Computed values

PtCoO2 (space group R-3m), neutral Pt on the Co site, 28-atom cell, from the pure elements; DFT-PBE (remark: doubtful: it includes the strain energy of another functional's geometry); ΔEf: 4.1 eV
ScAgBr4 (space group P2/m), ultrathin sheet, 2 layers; PBE+D3(BJ); electron affinity (EA): 4.6 eV
GeCr2SiTe6 (space group R3); vdW-DF; total magnetic moment per atom: 0.6 μB/atom
Tl2O (space group R-3m); PBE+D4 (remark: doubtful: it includes the strain energy of another functional's geometry); formation enthalpy: -0.6 eV per atom [lab value: formation enthalpy -179 kJ/mol]